First-principles data

We ran DFT (r2SCAN) on RbYbSe2 (space group R-3m) (+1% biaxial strain in the (0001) plane) (remark: doubtful: two programs disagree under PBEsol) and found that its mean in-plane stress, positive in tension is 0.856 GPa. When Be2Ge2PSbAs2 (space group Pm) (P1 order with 50% unlike pairs) is calculated with MACE-MPA-0 (machine-learned potential), the elastic Debye temperature is 335.1 K. When Sn₂CdS₃ (space group Cmcm, No. 63) is calculated with PET-OMat-S (machine-learned potential) (remark: doubtful: it includes the strain energy of another functional's geometry), the energy relative to the I4/mmm order is 5.339 meV/atom. When Cu₂CoMo (space group P4/mmm, No. 123) (on the lattice of MoCoNi2) is calculated with PBEsol+DMFT, the largest lasting moment of a d shell in the paramagnet is 0.455 μB, the largest instantaneous moment of a d shell is 1.853 μB and the mass enhancement of the quasiparticles is 1.388. When C28H14O6 (space group P21/c) (at 4 GPa) is calculated with r2SCAN+D3(BJ), the lattice constant a is 6.495 Å, the lattice constant b is 7.368 Å, the lattice constant c is 16.89 Å, the density is 1.872 g/cm³, the mean distance to the nearest neighbour is 1.176 Å and the shortest distance from C to its first shell of neighbours is 1.075 Å. When MgZrCo2 (space group Fm-3m) (+1.5% biaxial strain in the (110) plane) is calculated with PET-OMat-S (machine-learned potential), the energy relative to the unstrained cell is 4.662 meV/atom and the mean in-plane stress, positive in tension is 3.288 GPa. We ran rSCAN on VZrN₂ (space group P3m1, No. 156) (-1% biaxial strain in the (0001) plane) and found that its density of states within about 0.4 eV of the Fermi level is 0.594 states/eV per atom. When RhAgSi₂ (space group P2₁/m, No. 11) is calculated with hybrid DFT (HSE06) (remark: doubtful), the density of states within about 0.2 eV of the Fermi level is 0.198 states/eV per atom. We ran DFT (r2SCAN) on UCo2Si2 (space group Fmmm) and found that its net magnetic moment is 0.2 μB/atom. When ordered HgS₀.₄Te₀.₆ (space group I4̄m2, No. 119) is calculated with Stillinger-Weber (force field) (remark: without LO-TO splitting), the highest zone-center phonon frequency is 329 cm-1. When MoTa₂Ge₂Si₄ (space group C2, No. 5) (at 3 GPa) is calculated with DFT (PBEsol), the density of states within about 0.2 eV of the Fermi level is 0.324 states/eV per atom. We ran DFT (r2SCAN) on HfS₃ (space group Cmcm, No. 63) and found that its theoretical smallest direct gap is 1.278 eV. When HfS3 (monoclinic ZrSe3-type, P21/m) is measured, the smallest direct gap is 2.3 eV (nanostructure, UV-vis-NIR absorption). We ran PET-OMat-S (machine-learned potential) on Sc4RhCu2In (space group R-3m) (+1.5% shear strain between [0001] and [1-100]) and found that its energy relative to the unstrained cell is 0.468 meV/atom and its shear stress is 0.527 GPa. When Al₃U (space group Pm3̄m, No. 221) is calculated with DFT (LDA) (remark: not the ground state), the net magnetic moment is 0.5 μB/atom. We ran r2SCAN+rVV10+SOC on SnAt2 (space group R-3m) (on the lattice of PbAt2) and found that its theoretical smallest direct gap is 0.790 eV. When LuCsTe₂ (space group P6₃/mmc, No. 194) is calculated with DFT (PBEsol), the elastic Debye temperature is 167.4 K. When KInSe (space group Cmcm) is calculated with MVS, the theoretical smallest direct gap is 0.897 eV. When CoSc₄ (space group I4/m, No. 87) is calculated with DFT (LDA), the density of states within about 0.2 eV of the Fermi level is 1.265 states/eV per atom. When W2Re2S7Se (space group P3m1) (at 2 GPa) is calculated with DFT (LDA), the theoretical band gap is 0.0 eV. When ordered Cd₀.₅Zn₀.₅S₀.₅Se₀.₅ (space group P6₃mc, No. 186) (+1% biaxial strain in the (10-10) plane) is calculated with PET-OMAD-S+D3(BJ) (machine-learned potential), the energy relative to the unstrained cell is 1.304 meV/atom and the mean in-plane stress, positive in tension is 0.928 GPa. We ran PET-OMat-S+D3(BJ) (machine-learned potential) on vacancy-ordered double perovskite PdRb₂Br₆ and found that its formation energy is -1.3 eV/atom. We ran DFT (r2SCAN) on YRh2InGe (space group P4/nmm) and found that its volume is 19 Å³/atom. When Bi₃SbTe₆ (space group R3m, No. 160) is calculated with rev-vdW-DF2, the formation energy is -0.2 eV/atom. When TiIr (space group P4/mmm) is calculated with vdW-DF-cx, the volume is 15 Å³/atom. In the lab, it shows a volume of 15.21 Å³/atom (diffraction). When MoHgO₄ (space group C2/c, No. 15) is calculated with DFT (r2SCAN), the lattice constant a is 11.37 Å, the lattice constant b is 6.108 Å, the lattice constant c is 5.142 Å, the density is 7.238 g/cm³, the mean distance to the nearest neighbour is 1.852 Å and the β of the conventional cell is 112.1 °. Measurements on it find a = 11.282, b = 6.055, c = 5.154 Å (structure determination, on the paper's own axes). We ran PET-OMat-S (machine-learned potential) on Li₂S (space group P6₃/mmc, No. 194) and found that its elastic Debye temperature is 512.4 K. When Mg2Sc6O (space group Fm-3m) (-1.2% biaxial strain in the (001) plane) is calculated with DFT (r2SCAN), the density of states within about 0.2 eV of the Fermi level is 0.943 states/eV per atom, the energy relative to the unstrained cell is 1.995 meV/atom and the mean in-plane stress, positive in tension is -1.328 GPa. When Mo₂Ti (space group P6₃/mmc, No. 194) is calculated with hybrid DFT (HSE06), the bulk modulus is 215 GPa. We ran MACE-MPA-0 (machine-learned potential) on AgCo₇Ta₄ (space group R3̄m, No. 166) (-2% uniaxial strain along [1-100]) and found that its energy relative to the unstrained cell is 3.835 meV/atom and its uniaxial stress, positive in tension is -4.608 GPa. We ran Stillinger-Weber (force field) on Hg₅Cd₂S₇ (space group R3m, No. 160) (remark: without LO-TO splitting) and found that its highest zone-center phonon frequency is 369 cm-1. When SnHgSeTe (space group P3m1, No. 156) is calculated with rVV10, the density of states within about 0.2 eV of the Fermi level is 0.254 states/eV per atom. We ran DFT (PBEsol) on Ga₃Co₄Fe (space group P4/mmm, No. 123) and found that its lattice constant a is 2.839 Å, its lattice constant c is 11.29 Å, its density is 9.140 g/cm³ and its mean distance to the nearest neighbour is 2.446 Å.